| Formula | Symmetry | System | Functional | Remark | Result | expt. |
|---|---|---|---|---|---|---|
| Ru2IrAg | Pmm2 | - | DFT-PBEsol | - | average volume per atom 14 A^3/atom | - |
| GaB5N3As3 | P3m1 | at 4.5 gigapascals | r2SCAN+rVV10 | - | average volume per atom 10 A^3/atom | - |
| HgPSe2 | R-3m | at 0.5 GPa | DFT-PBE | - | mean density of states in a window of roughly ±0.2 eV centred on E_F 0.493 states/eV per atom; average band velocity magnitude at E_F 6.783 10⁵ m/s | - |
| Ti2Ni2AlSb | R3m | +0.8% biaxial strain in the (0001) plane | PET-OMat-S (machine-learned potential) | - | E_strain 1.476 meV per atom; average of the two in-plane principal stresses (tension taken as positive) 1.785 GPa | - |
| In2PSb | P-4m2 | - | DFT-PBEsol | - | mean density of states in a window of roughly ±0.2 eV centred on E_F 0.399 states/eV per atom | - |
| wurtzite GaN | P63mc | +1% biaxial strain in the (0001) plane | Tersoff (force field) | - | average volume per atom 12 A^3/atom | unstrained GaN (P63mc): volume = 11.52 Å³/atom (diffraction) |
| Ti2CN | Cm | - | PET-OMat-S (machine-learned potential) | - | formation energy -1.4 eV per atom | - |
| TiNiAl2 | Fm-3m | - | DFT-PBE | - | lattice parameter a 6.100 Å; ρ_calc 4.697 g cm⁻³; mean nearest-neighbour (NN) spacing 2.641 Å | - |
| ordered WS1.5Se0.5 | P-6m2 | P-6m2 ordered phase, 20% dissimilar pairs | r2SCAN+D3(BJ) | - | computed VBM–CBM gap 0.5 eV | - |
| ordered Ge0.5Si2.5N4 | Pm | -1.5% biaxial strain parallel to (001) | DFT-PBEsol | doubtful | conduction-band effective mass 0.79 m_0 | - |
| Hf2ZrTiO8 | Cm | at 2 GPa | DFT (r2SCAN) | - | computed smallest valence-to-conduction band gap at the same k-point 3.571 eV | - |
| lithium manganese(III) oxide (LiMnO2) | P-1 | - | DFT (r2SCAN) | - | maximum site-projected spin moment 3.587 μB | LiMnO2 (Pmmn): ordered moment = 3.69 μB (for Mn, 11 K, neutron powder diffraction) |